With non-SCC DFTB+LJ (tight binding), we obtain for h-BN in P63/mmc (-1% biaxial strain in the (0001) plane) a CBM effective mass of 0.55 mₑ. With GW (G0W0@PBE), we obtain for B20 RuGe in P213 (remark: doubtful: the step to a band edge, which was taken from another method's bands, may not hold here) a calculated smallest valence-to-conduction band gap at the same k-point of 0.356 eV. Measurements on it find a band gap of 0.15 eV (B20 cubic, ceramic, electrical resistivity). Calculations on AlB$_{2}$As$_{3}$ in P$\bar{3}$m1 (pressure: 1.5 GPa) with PBE+D3(BJ) yield a unit-cell edge length a of 3.344 Å, a cell parameter along the c axis of 19.58 Å, a density ρ of 4.788 g cm⁻³, a nearest-neighbor distance averaged over all atoms of 2.074 Å, a distance from aluminum to the closest atom in its first coordination shell of 2.108 Å and a first-shell Al bond distance (max.) of 2.108 Å. With r²SCAN, we obtain for LaBi2AlO6 in Pmn21 a CBM effective mass of 0.89 mₑ. Calculations on In$_{3}$GaN$_{3}$As in P3m1 (under +4.5% shear between [0001] and [11$\bar{2}$0]) with PBEsol yield a minimum optical phonon frequency ω$_{min}$ at the Γ point (imaginary modes negative) of 26.29 cm⁻¹. Calculations on lead scandium niobate in P4/mmm (at the lattice parameters of Ba$_{2}$ScNbO$_{6}$) with PBE yield a calculated smallest valence-to-conduction band gap at the same k-point of 1.572 eV. As measured, unstrained Pb2ScNbO6 (alloy, Pm-3m) has a band gap of 3.2 eV (optical absorption edge). With PBE, we obtain for Ga$_{7}$CCl$_{12}$ in R$\bar{3}$ (pressure: 8 GPa) an atomic volume of 18.7 Å^3/atom. Calculations on silica in Fddd (+3.6% strain along [001], no Poisson relaxation) with PBEsol yield a hole effective mass (harmonic mean over directions) of 2.342 mₑ, a strain energy of 9.163 meV/atom and a uniaxial stress (tension positive) of 6.296 GPa. Calculations on rock-salt ScN in Fm-3m with PBEsol yield a B$_{0}$ of 214 GPa. Experiment gives it a bulk modulus of 221 GPa (powder, synchrotron XRD in a diamond anvil cell to 53.9 GPa). Calculations on PtPdNi$_{2}$Si$_{4}$ in Pm with PBE yield a unit-cell edge length a of 5.404 Å, a b of 3.448 Å, a cell parameter along the c axis of 5.907 Å, a density ρ of 8.015 g cm⁻³, a nearest-neighbor distance averaged over all atoms of 2.350 Å and a cell angle beta (conventional cell) of 90.43 degrees. Calculations on HfPtSi2 in Pmn21 with PET-MAD-S 1.6 (machine-learned potential) yield an atomic volume of 15.4 Å^3/atom. With GFN1-xTB (tight binding), we obtain for Cu$_{4}$ClI$_{3}$ in Cm an aggregate shear-wave velocity V$_{S}$ of 1.788 km/s and a Debye temperature from elastic wave velocities of 198.7 K. With PBEsol, we obtain for diiodine pentoxide in P2$_{1}$/c (-1.5% biaxial strain parallel to (010)) a CBM effective mass of 0.77 mₑ. Calculations on SnGe6Pb in P3m1 with PBEsol yield a density of states within about 0.2 eV of the Fermi energy of 0.288 states/eV per atom. Calculations on YSc2In2N5 in R3m with PBEsol yield a hole effective mass (harmonic mean over directions) of 0.406 mₑ. Calculations on PtPdSi in F$\bar{4}$3m with PET-MAD-S 1.6 (machine-learned potential) yield a Voigt–Reuss–Hill shear modulus of 53.74 GPa, a Hill-averaged Young's modulus of 146.3 GPa, a single-crystal elastic constant C11 of 242.5 GPa, a single-crystal elastic constant C12 of 141.7 GPa and a single-crystal elastic constant C44 of 56.09 GPa. Calculations on RbSn2PCl6 in P4/mmm with PBE yield a density of states within about 0.2 eV of the Fermi energy of 1.414 states/eV per atom. Calculations on CuAu-I ordered InGaAs2 in P-4m2 with r²SCAN yield an atomic volume of 25.5 Å^3/atom. Calculations on t-selenium with PET-MAD-S 1.6+D3(BJ) (machine-learned potential) yield a minimum optical phonon frequency ω$_{min}$ at the Γ point (imaginary modes negative) of 93.98 cm⁻¹. Calculations on Sc2YGa3N6 in Cm with PBE (remark: without LO-TO splitting) yield a highest optical phonon frequency at Γ of 640 cm⁻¹. Calculations on TaNbAsP in Imm2 (-0.75% biaxial strain in the (001) plane) with PBE yield an atomic volume of 16.7 Å^3/atom. With HSE06, we obtain for Ba$_{2}$PbTiO$_{6}$ in Fm$\bar{3}$m a calculated smallest valence-to-conduction band gap at the same k-point of 2.649 eV. With PBEsol, we obtain for cobalt aluminide in P2$_{1}$3 a density of states within about 0.2 eV of the Fermi energy of 0.770 states/eV per atom. Calculations on Ag2Ga2SeS3 in P1 (+2.4% biaxial strain in the (001) plane) with PBEsol yield an atomic volume of 22.4 Å^3/atom. Calculations on Al$_{3}$P$_{2}$As in Cm with r²SCAN yield a formation energy per atom of -0.70 eV/atom. With PBE, we obtain for LiCuCl2 in R-3m (at 6 GPa) a hole effective mass (harmonic mean over directions) of 1.570 mₑ. Calculations on tantalum(V) nitride in Imm2 (+3% biaxial strain parallel to (001)) with r²SCAN yield a unit-cell edge length a of 3.531 Å, a b of 10.95 Å, a cell parameter along the c axis of 5.000 Å, a density ρ of 10.53 g cm⁻³, a nearest-neighbor distance averaged over all atoms of 2.025 Å and a distance from nitrogen to the closest atom in its first coordination shell of 1.995 Å. In experiments on unstrained Ta3N5 (Ti3O5 type, C2/m), the density is 10.04 g/cm³ (calculated from lattice constants, electron diffraction). Calculations on B$_{2}$NP in R3m (+2.4% strain along [0001], no Poisson relaxation) with GFN1-xTB (tight binding) (remark: without LO-TO splitting) yield a highest optical phonon frequency at Γ of 910 cm⁻¹. With CHGNet 0.3.0 (machine-learned potential), we obtain for NaMnSb in P4/nmm (+2% strain along [110], no Poisson relaxation) a strain energy of 1.305 meV/atom and a uniaxial stress (tension positive) of 0.871 GPa. With PBE, we obtain for Ba2TiSnO6 in P4/mmm (+1% biaxial strain in the (001) plane) a calculated bandgap of 1.56 eV. With GW (G0W0@PBE), we obtain for GaAlAsSb in P3m1 a calculated bandgap of 0.83 eV. With LDA, we obtain for CdGeO$_{2}$Cl$_{2}$ in Pmm2 an atomic volume of 16.3 Å^3/atom.